According to PBE, a (112̄0)-oriented VAlC₂ surface (space group P3m1) (8.5 Å thick film) has an ionization potential (IP) of 4.20 eV.
At the HSE06@PBE level, a (001)-oriented gamma-lithium aluminium oxide surface (9.4 Å thick film) shows an ionization potential (IP) of 7.65 eV.
At the PBEsol level, a (112̄0)-oriented CuPt-ordered Ga₀.₅Al₀.₅As surface (6.0 Å thick film) shows a surface formation energy of 0.80 J/m².
According to HSE06@PBE, MgGe₂O₅ (space group Pc) has a theoretical largest spacing between adjacent energy levels near the Fermi level of 3.547 eV and a theoretical E_gap (HOMO-LUMO) of 3.547 eV.
At the PBEsol level, the (010) surface of GeSiO4 (space group Pc) (7.1 Å film) shows a surface formation energy of 1.53 J/m².
According to PBE, Al_Hg in HgBa (space group Pm3̄m) (site fraction 1/16) has a DOS near EF (about ±0.4 eV) of 0.787 states/eV per atom.
At the revPBE level, ZrTa2C3 (space group C2/m) shows a DOS near EF (about ±0.4 eV) of 0.289 states/eV per atom.
At the PBEsol level, P_Te (site 2 of 2) in ordered Cs₀.₅Rb₀.₅InTe₂ (space group C2) (site fraction 1/16) shows a substitution energy of 1.90 eV.
According to PBE, the (110) surface of ZnTe (space group F-43m) (17.3 Å film) has an ionization potential (IP) of 5.09 eV. As measured, the (110) surface of ZnTe (F-43m) has an ionisation energy of 5.76 eV ((110) face).
At the LDA level, Hg_Ga (site 1 of 4) in ordered GaSe₀.₇₅S₀.₂₅ (space group P3m1) (site fraction 1/16) (remark: doubtful: the moment doesn't fit the electron count, so bands are partly filled on this k-mesh) shows a total spin magnetic moment of the cell of 0.532 μ_B and a max. atomic spin moment ms of 0.043 μ_B.
According to LDA, Al substituting for Zn in Li2CdZnP2 (space group R3m) (under +2% of biaxial strain in the (0001) plane ({111} on the underlying cubic axes), 1 in 4) (remark: doubtful) has a substitution energy of 0.52 eV.
At the r2SCAN level, the (110) surface of rhodium(IV) oxide (RhO₂) (space group P4₂/mnm) (12.7 Å thick film) shows a surface formation energy of 1.48 J/m².
According to HSE06@PBE, the (001) surface of lithium nitride hydride (Li₄NH) (space group I4₁/a) (9.8 Å thick film) has a theoretical Eg of 1.89 eV.
At the PBEsol level, silver tantalate (AgTaO₃) (space group R3̄c) shows an atomic volume of 12.0 Å^3/atom. As measured, AgTaO3 (R3c) has a volume of 12.10 Å³/atom (diffraction).
At the PBE level, a (112̄0)-oriented Cr₂NCl surface (space group P3m1) (7.8 Å thick film) (remark: doubtful) shows a WF of 4.60 eV.
According to PBEsol, a (112̄0)-oriented VGaC₂ surface (space group P3m1) (6.7 Å thick film) has a DOS near EF (about ±0.2 eV) of 0.470 states/eV per atom.
At the PBE0 level, a (001)-oriented B1 scandium(III) nitride surface (15.8 Å thick film) shows an ionization potential (IP) of 4.47 eV.
At the vdW-DF-C09 level, a two-dimensional crystal of Al₂Bi₂Cu₂S₃Cl₈ (space group P6₃/m) (number of layers: 2) shows an ionization potential (IP) of 6.40 eV.
According to HSE06@PBE, a (112̄0)-oriented ordered In₀.₅Ga₀.₂₅Al₀.₂₅N surface (space group P3m1) (6.7 Å thick film) has an ionization potential (IP) of 6.20 eV.
According to PBE, a (112̄0)-oriented Cu₃Ni surface (space group R3̄m) (6.2 Å thick film) (remark: doubtful: the cells may be in different spin or electronic states, so their differences needn't come from the stated change) has a WF of 4.30 eV.
According to MACE-MPA-0 (machine-learned potential), a neutral Cu interstitial in SiGe (space group Pmma) (32-atom cell, Si-rich) has a formation enthalpy of 1.35 eV.
According to r2SCAN, a (110) thin film of titanium(IV) oxide (TiO₂) (thickness ≈ 10 Å) has a theoretical minimum direct band gap of 1.761 eV.
According to PBEsol, Fe_Ni in NiNbSi (space group F4̄3m) (site fraction 1/8) has a substitution energy of -1.15 eV.
At the PBEsol level, the (010) surface of TiVCo2Si2 (space group P21/m) (3.6 Å film) (remark: doubtful: it includes the strain energy of another functional's geometry) shows a surface formation energy of 2.71 J/m².